First-principles data

CuAu-ordered Ga$_{0.5}$Al$_{0.5}$As, -2% biaxial strain in the (001) plane by GFN1-xTB (tight binding) (remark: without LO-TO splitting) -> highest-frequency Γ mode without LO–TO splitting 342 cm-1
BiSbSe$_{2}$Te [R3m] by PBE+D3(BJ) (remark: without LO-TO splitting) -> highest-frequency Γ mode without LO–TO splitting 177 cm-1 [observed: highest zone-centre phonon = 186.6 cm⁻¹ (5 K, polarised Raman scattering)]
GaAlP2 [R3m], at 6 GPa by DFT (PBEsol) (remark: without LO-TO splitting) -> highest-frequency Γ mode without LO–TO splitting 472 cm-1
PbSi$_{5}$C$_{2}$Ge$_{4}$ [Cm] by GFN1-xTB (tight binding) (remark: without LO-TO splitting) -> highest-frequency Γ mode without LO–TO splitting 713 cm-1